First-principles data

Ga3Ru7 (C2/m) by HSE06 -> electronic density of states near the Fermi level (within about 0.2 eV) 0.386 states/eV per atom
BaCdGa2Zn (Imm2), cell parameters taken from BaZnInGa2 by PBEsol -> K_0 48 GPa
Ga3AlSb4 (Cm) by LAK -> average electron effective mass 0.03 mₑ
phase III sodium sulphate by MACE-MPA-0 (machine-learned potential) -> atomic volume 13.2 A^3/atom [experimental value: volume = 12.57 Å³/atom (diffraction)]
Co3Nb (R-3m) by MACE-MPA-0 (machine-learned potential) -> G_VRH 96.68 GPa, VRH Young's modulus 255.0 GPa, C11 387.2 GPa, C12 182.4 GPa, C13 145.6 GPa, C33 388.4 GPa
Ba2PbS3 (P-3m1) by PET-OMAD-S (machine-learned potential) (remark: without LO-TO splitting) -> ω_max(Γ) 233 1/cm
NaTbSe2 (R-3m), -1.5% biaxial strain in the (11-20) plane by HSE06 -> net magnetic moment μ 1.50 μ_B/atom
In3Rh (P4_2/mnm), (110) plane strained biaxially by +0.75% by PBEsol -> atomic volume 21.9 A^3/atom
CoIrMgSn (F-43m), (110) plane strained biaxially by -3% by revTPSS -> electronic density of states near the Fermi level (within about 0.2 eV) 0.374 states/eV per atom, ⟨v_F⟩ 5.125 10⁵ m/s, degree of spin polarisation around E_F 45.55 %, maximum site-projected spin moment 0.522 μ_B
AgInSr6 (I4/mmm), +0.75% [110] uniaxial strain by r2SCAN -> mean transverse normal strain -0.222 %
C2N4O4S3 (C2/c), at 1.5 gigapascals by PET-OMAD-S+D3(BJ) (machine-learned potential) -> atomic volume 13.2 A^3/atom [experimental value: C2N4O4S3 (C2/c) at ambient pressure: volume = 15.61 Å³/atom (293 K, diffraction)]
InNiSn (P4mm), at 4 gigapascals by r2SCAN -> atomic volume 18.4 A^3/atom